DFT results

According to mTASK, cubic Ba2AlTaO6 (space group Fm-3m, no. 225) (at 8 gigapascals) has a computed lowest direct bandgap of 4.908 eV.
According to r²SCAN-L, LaHfNbO6 (space group P-31c) (-1% biaxial strain in the (0001) plane) has a computed lowest direct bandgap of 3.965 eV.
According to PBE0-1/3, Mg2SiO4 (space group Fd-3m) (-3.6% biaxial strain in the (001) plane) has a computed lowest direct bandgap of 9.067 eV. Experiment gives unstrained Mg2SiO4 (forsterite, Pnma) an optical gap of 7.5 eV (single crystal, onset of absorption, possibly excitonic, band gap may be higher, optical transmission).
At the HSE06 level, InAl2As3 (space group Pmn21) shows a computed lowest direct bandgap of 1.684 eV.
According to GAM, pyrochlore Ca2Ta2O7 (at 2.5 gigapascals) has a computed lowest direct bandgap of 2.278 eV.
According to PBEsol+D3(BJ), orthorhombic CdZn4Se4Te (space group Imm2, no. 44) has a computed lowest direct bandgap of 0.939 eV.
According to EV93, tetragonal ordered Si0.1Ge0.9 (space group I-4m2, no. 119) has a computed lowest direct bandgap of 0.705 eV.
At the HSE06 level, rhombohedral Hg2Cd3S4Se (space group R3m, no. 160) (biaxially strained by +2% in the (0001) plane) shows a computed lowest direct bandgap of 0.770 eV, an elastic strain energy of 6.247 meV per atom and an avg. in-plane stress (+ = tension) of 1.876 GPa.
At the r2SCAN level, trigonal Be4CdZn3S8 (space group P3m1, no. 156) shows a computed lowest direct bandgap of 2.688 eV.
According to evGW0@r²SCAN, tetragonal AgGaGeSe4 (space group I-4, no. 82) (+1.2% axial strain in the [100] direction) has a computed lowest direct bandgap of 2.427 eV. Measurements on unstrained Ag0.5Ga0.5Ge0.5Se2 (alloy, I-42d) find a band gap of 1.86 eV.
According to HSEsol, orthorhombic Rb2Cu2HfS4 (space group C222, no. 21) (uniaxially strained by +3% along [001], zero transverse strain) has a computed lowest direct bandgap of 3.493 eV, an elastic strain energy of 4.903 meV per atom and a uniaxial tensile stress (negative in compression) of 2.138 GPa.
According to optB88-vdW, ZnAlSiN3 (space group P21) has a computed lowest direct bandgap of 3.896 eV.